HSE06 hybrid DFT gives rhombohedral NiPt2Ba [R-3m] (remark: without LO-TO splitting) a highest Γ-point phonon frequency of 193 1/cm.

DFT (PBEsol) gives hexagonal Ga2Au2HfBa [P-6m2] a theoretical band gap E_g of 0.00 eV.

TM predicts that cubic zirconium nitride has a volume of 12.0 Å^3/atom. Experimentally, it has a volume of 11.99 Å³/atom (diffraction).

DFT (PBEsol) predicts that CaSnP2O8 [C2/m] has an electron effective mass m* of 0.66 m_0.